Calculations on orthorhombic Ge4Ir6As4S9 [Cmc2_1] with HSE06 yield a computed Eg of 1.9 eV.

With HSE06, we obtain for monoclinic KAg3Nb4O12 [Pm] a computed Eg of 3.2 eV.

With GW (G0W0@HSE06), we obtain for trigonal GaAlSb2 [P3m1] (start: HSE06) a computed Eg of 1.1 eV.

Calculations on orthorhombic AgCd2InSe4 [Pmn2_1] with r2SCAN+rVV10 yield a computed Eg of 0.8 eV.

Calculations on orthorhombic AgZn [Pnma] with r²SCAN yield a computed Eg of 0.0 eV. Experimentally, AgZn (phase not stated) has a band gap of 0 eV (metallic, no gap).

With HSE06, we obtain for trigonal Sn(SeO3)2 [P-3] a computed Eg of 4.4 eV.

Calculations on YBr3(ClO2)2 [P-1] with HSE06 yield a computed Eg of 2.5 eV.

With HSE06, we obtain for MgZnSi2O6 orthopyroxene a computed Eg of 6.0 eV.

Calculations on RbH2PO2 [Imm2] with HSE06 yield a computed Eg of 6.2 eV.

With r²SCAN, we obtain for defect stannite ZnGa2Se4 [I-42m] a computed Eg of 1.6 eV. Experimentally, it has a band gap of 2.44 eV (defective stannite, single crystal, 0 K, temperature-dependent optical absorption).

With HSE06, we obtain for trigonal Al2Br3Cl3 [P31m] a computed Eg of 5.1 eV.

With HSE06, we obtain for half-Heusler HoNiSb (remark: 4f levels left out) a computed Eg of 0.4 eV. As measured, it has a band gap of 0.15 eV (thermal activation gap).

With HSE06, we obtain for trigonal GeBrCl4 [P-3] a computed Eg of 2.4 eV.

With HSE06 with spin-orbit coupling, we obtain for monoclinic AgAuBr2 [C2/m] a computed Eg of 2.6 eV.

With DD-r2SCANH, we obtain for orthorhombic LiAl7Si2N10 [Pca2_1] a computed Eg of 5.7 eV.

Calculations on orthorhombic ScHfZr2Ni2 [Cmmm] with r²SCAN yield a computed Eg of 0.0 eV.